DFT results

Crystal, Symmetry, System, Functional, Bulk modulus K [GPa], lab value
FeLuBC, "Pmc21, orthorhombic", -, r2SCAN, 148, -
ZnHg2Te3, "Cc, monoclinic", -, r2SCAN+rVV10, 46, -
CrAl4Cu8GeO14, "Cm, monoclinic", -, r2SCAN, 174, -
Li2Ni3O5, C2/m, -, r2SCAN+U, 153, -
Ti2Te3, C2/m, -, r2SCAN+rVV10, 52, -
CoCu5Ca2O8, "P-4m2, tetragonal", -, r2SCAN+U, 164, -
germanium(IV) sulfide (GeS2), "P42/nmc, tetragonal", -, r2SCAN, 26, GeS2 (amorphous): bulk modulus = 13.5 GPa
MgBeC, P4/nmm, -, r2SCAN, 145, -
AuCa4LiSi2, "I4/mcm, tetragonal", -, r2SCAN, 47, -
CuCaO2, "I41/amd, tetragonal", -, r2SCAN+U, 138, CuCaO2 (P4/mmm): bulk modulus = 96 GPa
K2Na2Ba3SrIr12Ge12, P4mm, -, r2SCAN, 52, -
Fe5MnGe2, "I4/mmm, tetragonal", -, r2SCAN, 147, -
RuFeTaSi, "F-43m, cubic", -, r2SCAN, 240, -
rutile iron dioxide, -, -, r2SCAN, 139, -
Ba2Sr3B3O9Cl, "C2221, orthorhombic", -, r2SCAN, 73, -
bismuth antimonide (BiSb), "C2/m, monoclinic", -, r2SCAN+rVV10, 27, -
Co12Mn2P7, "P21/m, monoclinic", -, r2SCAN, 217, -
SmCr2Si2, P4/mmm, -, r2SCAN, 102, -
CrZnCuLiO4, "P2/m, monoclinic", -, r2SCAN+U, 146, -
BeCo2Mo3C, "Fd-3m, cubic", -, r2SCAN, 257, -
V5O6, "C2/m, monoclinic", -, r2SCAN, 187, -
KYO2, R-3m, -, r2SCAN+rVV10, 92, -
Cr2VSc2Ge4, "Pnma, orthorhombic", -, r2SCAN, 91, -
Mn2FeWO6, P1, -, r2SCAN+U+rVV10, 156, -
AuIrSe4, P2/m, no spin, r2SCAN+rVV10, 60, -
Al6CuPd3Fe2, "P-3m1, trigonal", -, PBEsol, 157, -
Li2MnGeO4, Pmn21, -, r2SCAN+U, 88, -
Ga2Fe3Mn4, "P-1, triclinic", -, r2SCAN, 104, -
Ba2K2OTe2, "I4/mmm, tetragonal", -, r2SCAN, 26, -
B2CO, "Pmn21, orthorhombic", -, r2SCAN, 192, -
Cu5FeGa2Rh4O13, P-6m2, -, r2SCAN+U, 183, -
Nb5Ba5O14, "P2/m, monoclinic", -, r2SCAN, 159, -